First-principles data

Within GGA-PBEsol, GaKFr₂Cl₆ (space group No. 225) is found to have a K0 of 20 GPa.
V₅C₄N (space group No. 166) was studied in GGA-PBEsol (remark: without LO-TO splitting), where its highest Γ-point phonon frequency equals 728 cm⁻¹.
Within rVV10, C₆H₈Te₄ (space group No. 1) (at 4 GPa) is found to have a V/N of 13 Å³/atom.
In₂CoSc₃ (space group No. 123) (at 5 GPa) was studied in WC (remark: doubtful), where its highest spin moment of any atom equals 0.603 μB.
lithium nitrate (LiNO₃) (space group No. 167) (uniaxial strain ∥ [11̄00]: +1.5%) was studied in GGA-PBEsol, where its strain averaged over the two transverse directions equals -0.319 %.
NiLaGeN (space group No. 129) was studied in PET-OMat-S (machine-learned potential), where its single-crystal elastic constant C44 equals 71.89 GPa, its νH equals 0.307, its longitudinal sound speed in the polycrystalline material equals 5.195 km s⁻¹, its transverse sound velocity vt of the polycrystalline aggregate equals 2.744 km s⁻¹ and its Debye temperature from elastic constants equals 360.8 K.
In experiments on unstrained Cu2SiS3 (Cc), the band gap is 2.56 eV (powder). monoclinic Cu2SiS3 (space group Cc) (-1.5% biaxial strain in the (001) plane) was studied in HSE, where its theoretical band-gap energy equals 2.5 eV.
Within AM05, KNa4I5 (space group Immm) is found to have a formation energy of -1.3 eV/atom.
HgCd₄Se₂Te₃ (space group No. 160) (at 4 GPa) was studied in GAM (remark: doubtful: the gap is so narrow that the bands may be crossed or inverted), where its theoretical Eg^dir equals 0.085 eV.
Within GGA-PBEsol, NiK₃O₂ (space group No. 136) (-3% biaxial (110) strain at constant perpendicular cell length) is found to have a mean nearest-neighbor separation of 2.172 angstrom, a shortest O nearest-neighbour distance of 1.725 angstrom and a maximum distance from O to its first-shell neighbors of 1.744 angstrom.
A sheet of Ge3S4Se2 was studied in r²SCAN (remark: doubtful: the gap is so narrow that the bands may be inverted), where its hole effective mass (harmonic mean over directions) equals 0.326 m0.
Within GAM, In6AlAs5Sb2 (space group R3m) (remark: doubtful: it includes the strain energy of another functional's geometry) is found to have a formation energy of 0.0 eV/atom.
In5AsAlP7 (space group R3m) (-3% biaxial strain in the (0001) plane, other dimensions held) was studied in PET-OMat-S (machine-learned potential), where its energy difference ΔE with respect to the unstrained lattice equals 22.55 meV atom⁻¹ and its average in-plane stress (tensile positive) equals -5.098 GPa.
Within WC, Sn₂CrO₆ (space group No. 136) is found to have a net magnetic moment μ of 0.2 Bohr magnetons per atom.
FePSe₄ (space group No. 12) was studied in r2SCAN-L, where its DOS near EF (about ±0.2 eV) equals 0.160 states/eV per atom, its degree of spin polarisation around EF equals -72.66 % and its highest spin moment of any atom equals 1.084 μB.
In₃Sr₇O₂ (space group No. 65) was studied in r²SCAN, where its formation energy equals -1.3 eV/atom.